Calculated properties

Cu2 Ge1 Y2 in #65 was studied in RPA@r2SCAN, where its heat of formation equals -0.51 eV/atom. Within LDA+U, Br6 Rb1 V1 in #216 is found to have a cell volume per atom of 30.0 A^3/atom. Within HSE, Co2 Nb1 Si1 in #225 (remark: doubtful: it includes the strain energy of another functional's geometry) is found to have a heat of formation of -0.50 eV/atom. Within MACE-MPA-0 (machine-learned potential), palladium(II) sulfide (PdS) in #194 (remark: without LO-TO splitting) is found to have a maximum zone-center phonon frequency (no LO-TO splitting) of 200 cm⁻¹. Experiment gives PdS (tetragonal PdS, P42/m) a highest zone-centre phonon of 400.1 cm⁻¹ (ceramic, 10 K, Raman scattering). Within GGA-PBEsol, Lu2 S1 Se2 in #71 (ε_[001] = +2%, uniaxial) is found to have a hole effective mass (harmonic mean over directions) of 0.328 mₑ, a strain energy per atom of 1.541 meV atom⁻¹ and a uniaxial stress σ (positive in tension) of 1.067 GPa. Within GGA-PBEsol, RbCaH3 in Pm-3m (+2.4% biaxial strain in the (001) plane) (remark: doubtful) is found to have a hole effective mass (harmonic mean over directions) of 1.454 mₑ. NiZnC4N4 in P42/mcm (at 3 GPa) was studied in HSE, where its relative change in volume ΔV/V<sub>0</sub> equals -8.209 %. Within PET-OMat-S (machine-learned potential), Ag2FeCuP2O8 in P-4 (remark: doubtful: it relaxed to a cell whose proportions differ from the given one's by over 8%) is found to have a polycrystalline shear modulus in the Voigt-Reuss-Hill approximation of 15.47 GPa, a VRH-averaged elastic modulus E of 42.30 GPa, an elastic modulus C<sub>11</sub> of 121.7 GPa, an elastic modulus C<sub>12</sub> of 78.49 GPa, an elastic modulus C<sub>13</sub> of 53.56 GPa and an elastic modulus C<sub>33</sub> of 39.70 GPa. Co4 Ti3 in #139 was studied in r²SCAN, where its DOS near E<sub>F</sub> (about ±0.2 eV) equals 0.595 states/eV per atom, its spin polarization around the Fermi energy equals -12.03 %, its polycrystalline shear modulus in the Voigt-Reuss-Hill approximation equals 87.67 GPa, its VRH-averaged elastic modulus E equals 221.5 GPa, its elastic modulus C<sub>11</sub> equals 259.5 GPa and its elastic modulus C<sub>12</sub> equals 105.9 GPa. Within HSE, Ca3SeTe2 in P-3m1 (on the lattice of Ca3STe2) is found to have a m<sub>e</sub>* of 0.34 mₑ. Within vdW-DF2, monoclinic ZrO2 in P21/c is found to have a m<sub>e</sub>* of 2.32 mₑ. Within LDA (VWN), Fe1 Li1 Nb1 Sn1 in #216 is found to have a hole effective mass (harmonic mean over directions) of 0.895 mₑ. Within HSE06@PBE, cubic diamond (carbon) is found to have a calculated minimum direct band gap of 6.927 eV. In the lab, it shows a smallest direct gap of 7.06 eV (extrapolated to 0 K, by spectroscopic ellipsometry, on type IIa diamond, or 7.14 eV by another analysis of the spectra). Within GGA-PBEsol, F5 In2 Pd1 in #123 is found to have a n(193 nm) of 1.325 and an extinction coefficient κ (λ = 193 nm) of 1.535. Hf2NbSnS8 in P2/m (+2% uniaxial strain along [001]) was studied in r2SCAN+D3(BJ), where its cell volume per atom equals 22.0 A^3/atom. Within r²SCAN, Al1 Ga1 N1 Sb1 in #156 is found to have a cell volume per atom of 18.9 A^3/atom. Within MACE-MPA-0 (machine-learned potential), Au1 Cd2 In2 Ru1 in #123 is found to have a polycrystalline shear modulus in the Voigt-Reuss-Hill approximation of 13.42 GPa, a VRH-averaged elastic modulus E of 37.58 GPa, an elastic modulus C<sub>11</sub> of 81.26 GPa, an elastic modulus C<sub>12</sub> of 58.48 GPa, an elastic modulus C<sub>13</sub> of 53.64 GPa and an elastic modulus C<sub>33</sub> of 72.21 GPa. S3 Sn2 Te3 Zr1 in #156 (ε_[11-20] = -0.8%, uniaxial) was studied in DFT-LDA, where its DOS near E<sub>F</sub> (about ±0.2 eV) equals 0.280 states/eV per atom. Nb1 Pt4 S1 Se9 in #156 was studied in rev-vdW-DF2, where its heat of formation equals -0.47 eV/atom. Within GGA-PBEsol, Cr1 I3 Rb1 in #12 (spin polarisation off) is found to have a cell volume per atom of 33.1 A^3/atom. Experimentally, Cr1 I3 Rb1 (C2) has a volume of 37.65 Å³/atom (diffraction). C2 Cr2 N3 Zr3 in #107 was studied in r2SCAN+SOC, where its calculated band gap E<sub>g</sub> equals 0.00 eV. Ca3 Ge1 O5 in #215 (ε<sub>biax</sub> = -1.5% in the (001) plane, all other strains zero) was studied in r²SCAN, where its calculated band gap E<sub>g</sub> equals 3.14 eV. Within r²SCAN, Br2 Cu1 H4 O4 Pb2 in #99 (with the lattice vectors of H<sub>4</sub>Pb<sub>2</sub>CuO<sub>4</sub>Cl<sub>2</sub>) is found to have a maximum atom-resolved spin moment of 0.663 Bohr magnetons and a median optical transition energy E<sub>med</sub> of 7.113 eV. germanium ditelluride (GeTe<sub>2</sub>) in #205 (with the lattice vectors of PbTe<sub>2</sub>) was studied in HSE, where its calculated minimum direct band gap equals 0.859 eV. Within GGA-PBEsol, Eu2 F1 H3 in #164 is found to have a DOS near E<sub>F</sub> (about ±0.2 eV) of 0.131 states/eV per atom, a spin polarization around the Fermi energy of 99.66 %, a polycrystalline shear modulus in the Voigt-Reuss-Hill approximation of 28.58 GPa, a VRH-averaged elastic modulus E of 73.74 GPa, an elastic modulus C<sub>11</sub> of 110.8 GPa and an elastic modulus C<sub>12</sub> of 57.59 GPa. Within r2SCAN+D3(BJ), silicon phosphide (SiP) in #186 is found to have a calculated band gap E<sub>g</sub> of 0.00 eV. As measured, SiP (Cmc21) has a band gap of 1.71 eV. Within MACE-MPA-0 (machine-learned potential), Hf1 Mo1 Si4 Zr4 in #83 is found to have an elastic modulus C<sub>44</sub> of 121.9 GPa, a Poisson's ratio (Hill) of 0.245, a longitudinal sound speed in the polycrystalline material of 6.126 km/s, a shear sound speed (polycrystalline) of 3.561 km/s and a Debye temperature (elastic) of 451.1 K. MgPbSSe in R3m (-2.4% uniaxial strain along [0001]) was studied in PET-OMat-S (machine-learned potential), where its strain energy per atom equals 3.070 meV atom⁻¹ and its uniaxial stress σ (positive in tension) equals -1.677 GPa. Within HSE, Lu1 N1 O1 V1 in #123 (under biaxial strain of +4.5% in the (001) plane) is found to have a cell volume per atom of 12.8 A^3/atom. Ga1 In1 O8 Ta2 in #8 was studied in GGA-PBEsol, where its heat of formation equals -2.44 eV/atom. F6 Hg1 Pb1 in #148 was studied in GW (G0W0@HSE06), where its calculated minimum direct band gap equals 4.475 eV. S4 W1 Zr1 in #35 was studied in HSE06+D3(BJ), where its DOS near E<sub>F</sub> (about ±0.2 eV) equals 0.235 states/eV per atom.